We ran DFT (LDA) on stannite-type SnHgCu2Te4 (remark: doubtful: it includes the strain energy of another functional's geometry) and found that its E_form is -0.11 eV per atom.
We ran DFT (PBEsol) on intermetallic LaFeCuAl5 [Imm2, #44] (+2.25% shear strain between [001] and [010]) and found that its density of electronic states g(E) within roughly 0.2 eV on either side of the Fermi level is 0.502 states/eV per atom, its E_strain is 1.385 meV per atom and its shear stress is 1.159 GPa.
We ran HSE06+D3(BJ) on C31H19N3 [Cc, #9] and found that its calculated direct gap E_g,dir is 3.106 eV and its hole effective mass m_h* harmonically averaged over directions is 3.531 m_0.
When Ba3IrO6 [C2/m] is calculated with MACE-MPA-0 (machine-learned potential), the lowest optical phonon frequency at Γ (imaginary shown as negative) is 65.96 cm⁻¹.
We ran LAK on TaHfS2Se2 [C2/m, #12] and found that its density of electronic states g(E) within roughly 0.2 eV on either side of the Fermi level is 0.352 states/eV per atom.
We ran DFT (PBEsol) on SiP2O7 [P63/m, #176] (+2% biaxial strain in the (0001) plane, other dimensions held) and found that its lowest optical phonon frequency at Γ (imaginary shown as negative) is 89.93 cm⁻¹, its ε_∞ (isotropic average) is 2.592, its directionally averaged long-wavelength refractive index is 1.610 and its birefringence Δn (n_e − n_o) is -0.001.
When the iridium telluride Ir3Te4 [R-3m, #166] is calculated with OFR2 (remark: doubtful: it includes the strain energy of another functional's geometry), the E_form is -0.09 eV per atom.
When CsInCdCl6 [P312] is calculated with hybrid DFT (HSE06), the E_form is -1.46 eV per atom.
When SbTeSe3 [P21/m] (at 3 GPa) is calculated with DFT (r2SCAN) (remark: doubtful: the cell's symmetry or starting geometry may have kept it from a lower structure), the mean atomic volume is 27.7 Å³ per atom.
When the copper tin telluride Cu2Sn2Te3 [P21/c, #14] (at 1 GPa) is calculated with hybrid DFT (HSE06), the calculated E_g is 0.00 eV.
We ran r2SCAN+rVV10 on C2H12B2N2 [P21/c, #14] (remark: doubtful) and found that its electron effective mass is 1.26 m_0.
We ran DFT (r2SCAN) on Ag2HgGeSe2Te2 [Ama2] and found that its volumetric mass density is 6.242 g/cm3, its average nearest-neighbor distance is 2.585 Å, its unit-cell parameter a is 8.730 Å, its lattice constant b is 8.662 Å and its lattice parameter c is 12.69 Å.
We ran GFN1-xTB (tight binding) on GeBi2Te4 [R-3m, #166] (-2.4% uniaxial strain along [11-20]) and found that its mean atomic volume is 28.2 Å³ per atom. Experimentally, unstrained GeBi2Te4 (R-3m) has a volume of 29.61 Å³/atom (diffraction).
When Rh4Ni5 [I4/mmm] is calculated with DFT (r2SCAN), the magnetization M is 0.83 μB/atom.
When the yttrium scandium aluminum nitride YSc2AlN4 [C2/m, #12] is calculated with PET-OMat-S (machine-learned potential), the isotropic shear modulus μ (Hill approximation) is 121.3 GPa, the E_VRH is 298.0 GPa, the Voigt-Reuss-Hill Poisson ratio ν_VRH is 0.229, the polycrystalline P-wave velocity is 8.617 km s⁻¹, the S-wave velocity of the polycrystalline material is 5.111 km s⁻¹ and the θ_D^el is 742.2 K.
We ran DFT (r2SCAN) on intermetallic Fe5Sn [P-3m1, #164] (-1.5% biaxial strain in the (0001) plane) and found that its magnetization M is 2.17 μB/atom.